- Ba4Zn2BiAsSb2 (Pm, no. 6): AM05 (remark: doubtful: it includes the strain energy of another functional's geometry) E_f -0.79 eV atom⁻¹
- Y2Co4AlGa3 (Amm2): MACE-MPA-0 (machine-learned potential) E_f -0.42 eV atom⁻¹
- TiMo5Pt2 (P-4m2, no. 115): r2SCAN E_f -0.24 eV atom⁻¹
- AgZr2Al (P4/mmm, no. 123): LDA E_f -0.33 eV atom⁻¹
- Hf4GeSi (I422, no. 97): LDA E_f -0.76 eV atom⁻¹
- SrRhGa (P4/nmm, no. 129): MS-B86bl E_f -0.62 eV atom⁻¹
- RbAlO2 (I-42d): MS1 E_f -2.68 eV atom⁻¹
- WV (Pm-3m, no. 221): r2SCAN+rVV10 E_f -0.08 eV atom⁻¹
- NaMgIrH6 (F-43m, no. 216): r2SCAN E_f -0.45 eV atom⁻¹
- FePt (Amm2, no. 38): LDA (remark: doubtful: it includes the strain energy of another functional's geometry) E_f -0.04 eV atom⁻¹; vs lab value: FePt (P4/mmm): formation enthalpy = -0.238 eV per atom (give or take 0.02)
- Hf3NiN (Cmcm, no. 63): AM05 E_f -1.13 eV atom⁻¹
- CdHgSTe (Pmm2, no. 25): r2SCAN E_f -0.45 eV atom⁻¹